* (20-1) Bi5Cu4S10 surface [C2/m, No. 12]: DFT-PBEsol surface energy 0.28 J/m²
* ScTe2 [Immm, No. 71]: Boltzmann equation in r²SCAN+rVV10 (remark: without scattering by electrons; metallic, and in good metals electrons carry most of the heat; the lattice part leaves out scattering by electrons, so may be too high) electronic thermal conductivity by Wiedemann Franz at 300 K (r2SCAN) 18.00 W/(m K), ratio of the best direction's lattice thermal conductivity to the worst's at 300 K by the Boltzmann equation in r2SCAN 1.27, lattice thermal conductivity in its worst direction at 300 K by the Boltzmann equation in r2SCAN 2.51 W/(m K), mean lattice thermal conductivity in r2SCAN with dispersion forces at 300 K 2.75 W/(m K)
* Cu3AsSe4 [I-42m, No. 121]: DFT-r2SCAN net magnetic moment 0.00 μB per atom
* La4SnBi2 [I-42d, No. 122]: r²SCAN+rVV10, with independent particles film's extinction coefficient k at 193 nm 2.28, film's refractive index n at 193 nm 1.09
* CuHg2AlS4 [I-4, No. 82]: perturbation theory (r²SCAN) electronic permittivity, as AMSET was given it 8.5
* Tm2Cr2C3 [C2/m, No. 12]: DFT-r2SCAN density 8.75 g/cm³, energy above competing phases -22 meV/atom, states at Fermi level 0.36 per eV per atom
* NdCu4Hg [F-43m, No. 216]: DFT-PBEsol bulk modulus 117 GPa
* Chevrel-phase Mo3Te4: DFT-r2SCAN volume 26.4 Å³ per atom [measured: volume = 24.94 Å³/atom (293 K, diffraction)]
* Na4TeO5 [P-1]: Boltzmann equation in r²SCAN share of the lattice thermal conductivity that is tunnelling between modes at 300 K by the Boltzmann equation in r2SCAN 34.38 %, ratio of the lattice thermal conductivity in r2SCAN at 300 K in the best direction to that in the worst 1.16, lattice thermal conductivity in r2SCAN at 300 K in the worst direction 1.23 W/(m K), mean width of the phonons, as a share of their frequency, in r2SCAN at 300 K 5.6 %, mean lattice thermal conductivity at 300 K by the Boltzmann equation in r2SCAN 1.31 W/(m K)
* GaAlSb2 [P-4m2, No. 115]: G0W0 from r²SCAN, before the exciton calculated band gap by G0W0, before the exciton 1.23 eV
* (10-12) Fe2Co3Si surface [P-3m1, No. 164]: DFT-r2SCAN work function 4.86 eV
* zinc-blende ZnPo: DFT-r2SCAN electrons' distance to the next band at their edge 4.49 eV, holes' least distance to the next band, among the states near their edge 0.00 eV, hole mass in the lightest direction 0.46 mₑ, hole mass in the heaviest direction 0.46 mₑ, distance from the holes' edge to the other spin's 0.00 eV, holes' distance to the next band at their edge 0.00 eV